First-principles data

Formula; Symmetry; Case; Theory; Remark; Result; lab value
strontium orthoplumbate; No. 139; lattice parameters set to Sr₂SnO₄ values; HSE06; -; calculated energy gap 2.74 eV; unstrained Sr2PbO4 (orthorhombic Pbam): band gap = 1.75 eV (powder, 300 K, UV-Vis diffuse reflectance)
Sr2FeMoSe6; Fm-3m; -; PBEsol; -; net magnetic moment μ 0.46 μ_B/atom; -
ZrS₂I₂; No. 2; +1% equibiaxial strain in (001); HSE06+D3; -; calculated energy gap 2.14 eV; -
mercury(I) iodide; No. 216; external pressure of 0.5 GPa; rev-vdW-DF2; -; mean atomic volume 45.5 Å³/atom; HgI (I4/mmm) at ambient pressure: volume = 34.92 Å³/atom (150 K, diffraction)
Y₃GaO₆; No. 36; external pressure of 10 GPa; PBEsol; -; electron effective mass 0.50 m0; -
In2ZrTiF10; C2/m; -; PBEsol; -; heat of formation -2.99 eV/atom; -
WSn₄C₅; No. 156; -; r2SCAN; -; mean atomic volume 15.4 Å³/atom; -
tetragonal zircon BVO; -; +0.8% equibiaxial strain in (100); PBEsol; -; mean atomic volume 14.4 Å³/atom; unstrained BiVO4 (I41/amd): volume = 14.63 Å³/atom (diffraction)
stannite-type Cu₂ZnSiTe₄; -; +3% [110] uniaxial strain; HSE06; -; mean atomic volume 27.2 Å³/atom; -
thortveitite-type magnesium pyroarsenate; No. 12; +2% [010] uniaxial strain; PBEsol; -; "direction-averaged hole mass m_h (harmonic mean) 1.388 m0; optical transition energy (median) 9.710 eV; elastic strain energy 1.268 meV per atom; uniaxial normal stress (compression negative) 1.853 GPa"; -
Li2SiWO6; R3; -; HSE06; -; calculated energy gap 4.56 eV; -
OsS₂Br₁₂; No. 12; -; r2SCAN; -; calculated energy gap 0.51 eV; -
La8Sb2Te4SeS; C2/m; -; PBEsol; -; "electronic DOS in a window of about ±0.4 eV centered on the Fermi energy 0.539 states/eV per atom; polycrystalline shear modulus in the Voigt-Reuss-Hill approximation 31.49 GPa; Hill Young's modulus E_H 81.21 GPa; ν (Hill average) 0.289; polycrystalline longitudinal sound velocity 4.021 km/s; isotropic aggregate V_S 2.188 km/s"; -
InAl₅As₅Sb; No. 8; +1.6% strain along [010], no Poisson relaxation; r2SCAN; -; calculated E_g^dir 1.447 eV; -
Ge₂OF₂; No. 137; -; SevenNet-l3i5 (machine-learned potential); doubtful: it relaxed to a cell whose proportions differ from the given one's by over 8%; heat of formation -1.70 eV/atom; -
ScTiRu6B; P4/nmm; -; r2SCAN; -; "reflectance R at λ = 589 nm 59.63 %; k (589 nm) 3.779; real part of the complex refractive index at 193 nm 1.184; k (193 nm) 2.382"; -
Ga₇AlSe₈; No. 156; -; HSE06+D3(BJ); -; "calculated E_g^dir 1.938 eV; direction-averaged hole mass m_h (harmonic mean) 0.318 m0"; -
VTiTaO₆; No. 102; -; HSE06; -; calculated energy gap 2.50 eV; -
orthorhombic CsPbBr3; Pnma; -1.5% biaxial strain in the (010) plane; r2SCAN+rVV10; -; electron effective mass 0.70 m0; -
Cu₂SiSe₃; No. 14; -; HSE06; -; calculated E_g^dir 2.062 eV; -
Cd₄SnO₅; No. 79; -; vdW-DF-cx; doubtful: it includes the strain energy of another functional's geometry; heat of formation -1.22 eV/atom; -
SnV2Te3Se3; P3m1; -; LDA; -; calculated energy gap 0.00 eV; -
InGa₃P₃Sb; No. 156; -; r2SCAN0; doubtful; calculated energy gap 0.86 eV; -
InAl7N2P6; Pmm2; +1.2% uniaxial strain along [010]; GFN1-xTB (tight binding); -; mean atomic volume 20.1 Å³/atom; -
LaGa; Pm-3m; -; AM05; -; mean atomic volume 25.6 Å³/atom; -
Ba2Sr4TiO8; I4/mmm; -; r2SCAN; -; "E_onset (α = 10 μm⁻¹) 3.738 eV; reflectance R at λ = 589 nm 11.86 %; real part of the complex refractive index at 589 nm 2.051; k (589 nm) 0.000; real part of the complex refractive index at 193 nm 1.980; k (193 nm) 0.644"; -
K2Li4UO6; P-3m1; -; GAM; -; calculated energy gap 1.87 eV; -
bismuth(III) sulfide; No. 159; +0.8% equibiaxial strain in (0001); MN12-SX; -; calculated energy gap 1.76 eV; unstrained Bi2S3 (orthorhombic, Pnma): band gap = 1.3 eV
Li4MnTe4; I-42m; -; AM05; doubtful: it includes the strain energy of another functional's geometry; heat of formation -0.51 eV/atom; -
Ni₆ZnIn; No. 187; NSP calculation; PBEsol; -; mean atomic volume 11.7 Å³/atom; -
manganese carbodiimide; No. 187; lattice parameters set to FeCN₂ values; HSE06; -; max. atomic spin moment m_s 4.406 μ_B; -
WAlO4; Cmmm; -; AM05; -; electronic DOS in a window of about ±0.4 eV centered on the Fermi energy 0.204 states/eV per atom; -